Q: What does DFT (r2SCAN) give for LiSbOSe [R3m]?
A: The m$_{h}$* (harmonic average over directions) is 0.604 m₀.

Task: estimate the PBE+U result for Sr$_{2}$MnB$_{2}$O$_{6}$ [P2$_{1}$/c].
Answer: lattice constant a 6.171 Å, b 8.716 Å, cell length c 6.389 Å and conventional unit-cell parameter β 118.9 deg

Q: What does DFT (PBEsol) give for Li9P2N [R-3m] (-1.5% biaxial strain in the (10-10) plane)?
A: The average volume per atom is 16 Å^3/atom.

Task: estimate the MACE-MPA-0 (machine-learned potential) result for CdCoO2 [R-3m] (-1.2% biaxial strain in the (11-20) plane).
Answer: average volume per atom 12 Å^3/atom

Task: estimate the r²SCAN+D3(BJ) result for NaInO [F-43m] (remark: doubtful: it includes the strain energy of another functional's geometry).
Answer: formation energy per atom -0.7 eV/atom

Task: estimate the DFT (r2SCAN) result for Ga4ScAlN6 [Cm].
Answer: average volume per atom 12 Å^3/atom

Q: What does DFT (PBE) give for B2 RuAl [Pm-3m]?
A: The density of states N(E) averaged over approximately E$_{F}$ ± 0.2 eV is 0.788 states/eV per atom.

Q: What does DFT (PBEsol) give for Al$_{2}$ScInN$_{4}$ [P2/m] (+2.4% uniaxial strain along [001], other dimensions held)?
A: The average electron effective mass is 0.39 m₀.

Q: What does DFT (PBE) give for a freestanding sheet of ordered As$_{2}$Se$_{1.5}$S$_{1.5}$ (-1% uniaxial strain along a shortest lattice vector) (remark: doubtful)?
A: The m$_{h}$* (harmonic average over directions) is 0.962 m₀.

Task: estimate the DFT (PBE) result for CrFeNi$_{2}$ [Pmmm].
Answer: density of states N(E) averaged over approximately E$_{F}$ ± 0.4 eV 1.058 states/eV per atom and highest spin magnetic moment among all atomic sites 2.531 μB

Q: What does DFT (r2SCAN) give for W$_{2}$MoN$_{3}$ [P-6m2]?
A: The density of states N(E) averaged over approximately E$_{F}$ ± 0.2 eV is 0.536 states/eV per atom.

Task: estimate the DFT (PBEsol) result for FeB-type YPt.
Answer: theoretical bandgap 0.0 eV

Task: estimate the rev-vdW-DF2 result for PdSbI [Pca2$_{1}$] (-4.5% biaxial strain in the (001) plane).
Answer: average volume per atom 26 Å^3/atom

Q: What does DFT (LDA) give for Cs$_{2}$RbPb$_{3}$I$_{9}$ [P-3m1]?
A: The average volume per atom is 46 Å^3/atom.

Task: estimate the DFT (PBEsol) result for rutile TiO2 [P42/mnm] (-3% biaxial strain in the (001) plane, other dimensions held).
Answer: E(ε) − E(0) 31.56 meV atom⁻¹ and mean in-plane normal stress in the tension-positive convention -16.99 GPa

Q: What does PBE+U give for MgMnSe$_{2}$ [P-3m1] (remark: not the ground state)?
A: The magnetization M is 1.2 μB/atom.

Q: What does PBE+D2 give for ordered Al$_{1.5}$Ga$_{0.5}$O$_{3}$ [R3]?
A: The average electron effective mass is 0.38 m₀.

Q: What does DFT (PBEsol) give for CdSiN$_{2}$ [R3m] (+0.5% biaxial strain in the (0001) plane)?
A: The average volume per atom is 12 Å^3/atom.

Q: What does DFT (r2SCAN) give for Cu?
A: The average volume per atom is 11 Å^3/atom.
In the lab, it shows a volume of 11.60 Å³/atom (diffraction).

Task: estimate the DFT (r2SCAN) result for TiSiO$_{4}$ [P-3m1].
Answer: average volume per atom 20 Å^3/atom

Q: What does DFT (PBEsol) give for ZrFeBC [P4mm]?
A: The average volume per atom is 11 Å^3/atom.

Task: estimate the CHGNet 0.3.0+D3(BJ) (machine-learned potential) result for ScNbO$_{4}$ [Cmmm] (+2.25% shear strain between [001] and [100]).
Answer: E(ε) − E(0) 1.636 meV atom⁻¹ and σ$_{shear}$ 1.898 GPa

Q: What does PET-OMat-S (machine-learned potential) give for AgS$_{4}$Cl [I4$_{1}$/amd]?
A: The lowest zone-center optical phonon frequency (negative if imaginary) is -162.8 cm^-1.

Task: estimate the rSCAN result for VPt$_{2}$Se$_{4}$Te$_{2}$ [C2/m].
Answer: magnetization M 0.2 μB/atom

Q: What does DFT (PBEsol) give for Hf$_{2}$Nb$_{2}$C$_{3}$N [R3m]?
A: The average volume per atom is 11 Å^3/atom.

Q: What does DFT (PBEsol) give for L12 Fe$_{3}$Pd [Pm-3m]?
A: The magnetization M is 2.1 μB/atom.

Task: estimate the SevenNet-0 (machine-learned potential) result for ordered Hf$_{0.75}$Zr$_{0.25}$N [Cmmm] (+2% biaxial strain in the (001) plane, other dimensions held).
Answer: E(ε) − E(0) 17.00 meV atom⁻¹ and mean in-plane normal stress in the tension-positive convention 11.04 GPa

Task: estimate the rev-vdW-DF2 result for Cd1 Ge1 Sb2 Te5 [P3m1, No. 156].
Answer: lattice constant a 4.320 Å, cell length c 16.88 Å, crystallographic density D$_{x}$ 6.491 g/cm3, mean nearest-neighbour distance 3.016 Å, shortest bond length from Cd to its first coordination sphere 3.026 Å and first-shell Cd bond distance (max.) 3.037 Å

Task: estimate the DFT (LDA) result for NbTi$_{3}$C$_{4}$ [Pmmm] (-1.2% biaxial strain in the (001) plane) (remark: doubtful: the k-mesh, or the interpolation on it, may be too coarse).
Answer: density of states N(E) averaged over approximately E$_{F}$ ± 0.2 eV 0.245 states/eV per atom

Task: estimate the PET-OMat-S (machine-learned potential) result for Na$_{2}$VF$_{6}$ [C2/m] (remark: without LO-TO splitting).
Answer: highest phonon wavenumber at q = 0 (without LO–TO splitting) 588 cm^-1

Q: What does GLLB-SC give for ordered Hg$_{0.25}$Zn$_{0.75}$S [P3m1]?
A: The theoretical E$_{g}$ (direct) is 1.786 eV.

Q: What does PBE+U give for SrInCrO$_{4}$ [Pnma]?
A: The average volume per atom is 16 Å^3/atom.